Calculated properties

* ZnSiN2 (R-3m), +3% uniaxial strain along [1-100]: DFT (PBEsol) volume 8.7 Å^3/atom
* rock-salt LaTe: DFT (PBEsol) volume 32.6 Å^3/atom; vs experiment: volume = 33.32 Å³/atom (diffraction)
* B3 AlP: DFT (PBEsol) volume 20.5 Å^3/atom
* zinc-blende ZnS, +1.6% (001) biaxial strain: Stillinger-Weber (force field) volume 20.0 Å^3/atom; vs experiment: unstrained ZnS (F-43m): volume = 20.51 Å³/atom (diffraction)
* tetragonal Al₂PSb (P4̄m2), -0.75% [001] uniaxial strain: LAK volume 25.3 Å^3/atom
* hexagonal diamond Si (P63/mmc): GFN1-xTB (tight binding) volume 22.0 Å^3/atom; vs experiment: Si (Fd-3m): volume = 20.02 Å³/atom (diffraction)
* cubic Ag-Cd compound AgCd (Pm3̄m), -1.2% [111] uniaxial strain: DFT (PBEsol) volume 18.0 Å^3/atom; vs experiment: unstrained AgCd (Pm-3m): volume = 18.46 Å³/atom (diffraction)
* rock-salt TaC (Fm3̄m): DFT (r2SCAN) volume 11.1 Å^3/atom; vs experiment: volume = 11.04 Å³/atom (diffraction)
* cubic GaP, +1.6% (001) biaxial strain: PET-OMAD-S (machine-learned potential) volume 20.4 Å^3/atom; vs experiment: unstrained GaP (F-43m): volume = 20.24 Å³/atom (diffraction)
* Al3PAs2 (P3m1): PET-OMat-S+D3(BJ) (machine-learned potential) volume 21.9 Å^3/atom
* Na (P63/mmc): DFT (PBE) volume 36.4 Å^3/atom; vs experiment: volume = 37.81 Å³/atom (5 K, diffraction)
* chalcopyrite CuGaTe₂: DFT-LDA volume 25.8 Å^3/atom
* fcc Pt: DFT (PBE) volume 15.6 Å^3/atom; vs experiment: volume = 15.09 Å³/atom (diffraction)
* α-GeTe (R3m): SCAN volume 26.7 Å^3/atom; vs experiment: GeTe (Fm-3m): volume = 27.27 Å³/atom (diffraction)
* half-Heusler ScAuSn, at a pressure of 0.5 GPa: PET-OMat-S (machine-learned potential) volume 22.9 Å^3/atom; vs experiment: ScAuSn (F-43m) at ambient pressure: volume = 22.04 Å³/atom (diffraction)
* hexagonal La-Cu compound LaCu₂ (P6/mmm): DFT (r2SCAN) volume 20.6 Å^3/atom; vs experiment: volume = 20.76 Å³/atom (diffraction)
* NbRh3 (Pm-3m): PET-OMat-S (machine-learned potential) volume 14.8 Å^3/atom; vs experiment: volume = 14.43 Å³/atom (diffraction)
* Mg2SiO4 (Fd-3m), -0.8% biaxial strain in the (001) plane: rigid-ion Morse (force field) volume 9.6 Å^3/atom; vs experiment: unstrained Mg2SiO4 (Fd-3m): volume = 9.36 Å³/atom (diffraction)
* SnO2 (Cc): DFT (PBEsol) volume 22.1 Å^3/atom; vs experiment: SnO2 (P42/mnm): volume = 11.91 Å³/atom (diffraction)
* trigonal tantalum vanadium silicide (TaVSi) (P3m1): DFT (PBEsol) volume 15.4 Å^3/atom
* bcc Mo: DFT (r2SCAN) volume 15.7 Å^3/atom; vs experiment: volume = 15.57 Å³/atom (diffraction)
* rock-salt MgS (Fm3̄m): rev-vdW-DF2 volume 17.6 Å^3/atom; vs experiment: volume = 17.61 Å³/atom (diffraction)
* cubic lithium magnesium arsenide (LiMgAs) (F4̄3m): PET-OMat-S (machine-learned potential) volume 19.9 Å^3/atom
* zinc-blende BeS (F-43m): DFT (PBEsol) volume 14.1 Å^3/atom
* tetragonal TiHfCO (P4/mmm): DFT (r2SCAN) volume 11.0 Å^3/atom
* tetragonal B₂AsN (P4̄m2): DFT (PBEsol) volume 9.5 Å^3/atom
* La2Se2S (P-3m1): vdW-DF-cx (remark: doubtful: it relaxed to a cell whose proportions differ from the given one's by over 8%) volume 27.8 Å^3/atom
* cubic NbC, at a pressure of 7.5 GPa: MEAM (force field) volume 11.6 Å^3/atom; vs experiment: NbC (Fm-3m) at ambient pressure: volume = 11.16 Å³/atom (diffraction)
* hexagonal La₂O₂S (P3̄m1), at a pressure of 4 GPa: PET-OMat-S+D3(BJ) (machine-learned potential) volume 18.7 Å^3/atom; vs experiment: La2O2S (P-3m1) at ambient pressure: volume = 19.70 Å³/atom (diffraction)
* 2H-SiC, -0.8% (0001) biaxial strain: GFN1-xTB (tight binding) volume 11.2 Å^3/atom; vs experiment: unstrained SiC (P63mc): volume = 10.34 Å³/atom (diffraction)
* matlockite-type SrFCl: PET-OMAD-S (machine-learned potential) volume 19.2 Å^3/atom; vs experiment: volume = 19.74 Å³/atom (diffraction)
* Ga2AlAs3 (I-4m2): DFT (PBE) volume 23.9 Å^3/atom